Within DFT-PBEsol, hexagonal intermetallic Y3RhGa3Sn2 (P-62m, #189) is found to have an average DOS within approximately ±0.2 eV of the Fermi level of 0.309 states/eV per atom, a Hill shear modulus of 50.93 GPa, a Young's modulus (Voigt–Reuss–Hill average) of 126.4 GPa, an elastic stiffness constant C11 of 124.8 GPa, an elastic stiffness constant C12 of 51.15 GPa and an elastic stiffness constant C13 of 56.40 GPa.
The (010) face of monoclinic yttrium gold germanide Y3Au2Ge4 (C2/m, #12) (6.6 Å film) was studied in DFT-r2SCAN, where its average DOS within approximately ±0.2 eV of the Fermi level equals 0.564 states/eV per atom.
Within HSE12s, Heusler NbCo2Al (Fm-3m, #225) is found to have an average DOS within approximately ±0.2 eV of the Fermi level of 0.312 states/eV per atom, a spin polarization around the Fermi energy of -38.72 % and a highest spin magnetic moment among all atomic sites of 1.685 μB. Measurements on it find an ordered moment of 0.67 μB (for Co).
Within PBEsol+SOC, the (110) surface of FeCoPt (I4mm) (3.8 Å film) is found to have an average DOS within approximately ±0.2 eV of the Fermi level of 1.221 states/eV per atom, a highest spin magnetic moment among all atomic sites of 2.999 μB and a highest atom-resolved orbital moment mL in absolute value of 0.096 μB.